First-principles data

MgHg (space group Pm-3m) was studied in PET-OMAD-S (machine-learned potential) (remark: without LO-TO splitting), where its highest Γ-point phonon frequency equals 164 cm-1. Within PET-OMat-S (machine-learned potential), Ag2CoTi (space group P4mm, tetragonal) (remark: without LO-TO splitting) is found to have a highest Γ-point phonon frequency of 255 cm-1. Within DFT (PBEsol), AlInO3 (space group R3m, rhombohedral) (remark: without LO-TO splitting) is found to have a highest Γ-point phonon frequency of 647 cm-1. As measured, NaBr (Fm-3m) has a highest zone-centre phonon of 135 cm⁻¹ (film, far-infrared transmission). B1 NaBr (under 1.5 GPa) was studied in DFT (PBEsol) (remark: without LO-TO splitting), where its highest Γ-point phonon frequency equals 161 cm-1. NbTiC2 (space group P-3m1, trigonal) was studied in MACE-MPA-0 (machine-learned potential) (remark: without LO-TO splitting), where its highest Γ-point phonon frequency equals 576 cm-1. When SiC (3-layer polytype, F-43m) is measured, the highest zone-centre phonon is 795 cm⁻¹ (Raman). 8H-SiC (starting from P63mc structure 2) was studied in DFT (PBEsol) (remark: without LO-TO splitting), where its highest Γ-point phonon frequency equals 941 cm-1. Within DFT (PBEsol), Al3NAs2 (space group I-4m2, tetragonal) (remark: without LO-TO splitting) is found to have a highest Γ-point phonon frequency of 486 cm-1. HfOs (space group Pm-3m) was studied in PET-OMAD-S (machine-learned potential) (remark: without LO-TO splitting), where its highest Γ-point phonon frequency equals 150 cm-1. Within DFT-LDA, ZnLiN (space group F-43m, cubic) (under 10 GPa) (remark: without LO-TO splitting) is found to have a highest Γ-point phonon frequency of 548 cm-1. CdAu (space group P6_3/mmc, hexagonal) was studied in SevenNet-l3i5 (machine-learned potential) (remark: without LO-TO splitting), where its highest Γ-point phonon frequency equals 148 cm-1. ZrHf2CN2 (space group P-3m1, trigonal) was studied in r2SCAN meta-GGA (remark: without LO-TO splitting), where its highest Γ-point phonon frequency equals 619 cm-1. In the lab, unstrained GaN (P63mc) shows a highest zone-centre phonon of 692 cm⁻¹ (300 K, inelastic x-ray scattering). α-GaN ((11-20) plane strained biaxially by +0.8%) was studied in DFT (PBEsol) (remark: without LO-TO splitting), where its highest Γ-point phonon frequency equals 668 cm-1.